{"formula": "orthorhombic ErTb2FeP2", "sg": "Pnma", "xc": "PBE", "formation energy [eV per atom]": -1.03}
{"formula": "NbMo2ReS8", "sg": "P3m1", "xc": "LDA", "remark": "doubtful", "largest spin moment on one atom [μB]": 0.001}
{"formula": "hexagonal Ta3Al3C5", "sg": "P6_3/mmc", "xc": "PBE", "density of states within about 0.4 eV of the Fermi level [states/eV per atom]": 0.257}
{"formula": "SnGa4Se7", "sg": "Pc", "case": "-0.5% uniaxial strain along [001]", "xc": "r2SCAN", "lattice constant a [Å]": 7.647, "lattice constant b [Å]": 6.752, "lattice constant c [Å]": 13.08, "density [g/cm³]": 4.867, "mean distance to the nearest neighbour [Å]": 2.428, "shortest distance from Sn to its first shell of neighbours [Å]": 2.775, "experiment": "SnGa4Se7 (Pc): a = 7.577, b = 6.666, c = 13.023 Å (293 K, X-ray diffraction, on the paper's own axes); unstrained SnGa4Se7 (monoclinic, Pc): density = 5.009 g/cm³ (single crystal, X-ray density)"}
{"formula": "tetragonal Ba2TiSnO6", "sg": "P4/mmm", "case": "+3% uniaxial deformation along [100], cell otherwise fixed", "xc": "PBEsol", "mean distance to the nearest neighbour [Å]": 2.184, "shortest distance from Ba to its first shell of neighbours [Å]": 2.866, "longest distance from Ba to its first shell of neighbours [Å]": 2.952}
{"formula": "tetragonal CsNaPdI2Br4", "sg": "I-4m2", "xc": "PBE", "remark": "doubtful: it includes the strain energy of another functional's geometry", "formation energy [eV per atom]": -0.92}
{"formula": "shandite-type Rh3Pb2S2", "xc": "PBEsol", "formation energy [eV per atom]": -0.41}
{"formula": "tetragonal RuIrGa2", "sg": "P4/mmm", "xc": "PBEsol", "density of states at the Fermi level [states/eV per atom]": 0.357, "mean Fermi velocity [10⁵ m/s]": 6.426}